Calculated properties

N12 run on Sn5Ge4Pb3 (space group Cm) finished: average volume per atom = 32.6 Å^3/atom
rev-vdW-DF2 run on hexagonal TiTaWC₃ (space group #174) finished: average volume per atom = 10.9 Å^3/atom
MS-B86bl run on hexagonal TlY₂CsSe₄ (space group #187), -0.5% uniaxial strain along [0001] finished: average volume per atom = 31.6 Å^3/atom
BEEF-vdW run on tetragonal AgNb₂ (space group #140) finished: average volume per atom = 18.7 Å^3/atom
vdW-DF run on trigonal RuHfBr₆ (space group #162) finished: average volume per atom = 32.4 Å^3/atom
HSEsol run on orthorhombic Zn₂Tm (space group #74) (remark: doubtful) finished: average volume per atom = 19.0 Å^3/atom [experimental value: volume = 19.50 Å³/atom (diffraction)]
PBE0 run on orthorhombic Cu₂BaGeSe₄ (space group #23), +1.5% biaxial strain in the (001) plane finished: average volume per atom = 26.8 Å^3/atom
r²SCAN run on trigonal CdAgLaSb₂ (space group #156), at 4 GPa finished: average volume per atom = 27.0 Å^3/atom
PET-OMat-S (machine-learned potential) run on monoclinic Zn₃MgS₂SeTe (space group #6) finished: average volume per atom = 24.1 Å^3/atom
PET-OMAD-S (machine-learned potential) run on PbHgSTe (space group Pmm2) finished: average volume per atom = 34.6 Å^3/atom
r²SCAN run on tetragonal Co₂SrAs₂ (space group #139) finished: average volume per atom = 18.1 Å^3/atom
LDA run on YAgS2 (space group P2/m) finished: average volume per atom = 21.5 Å^3/atom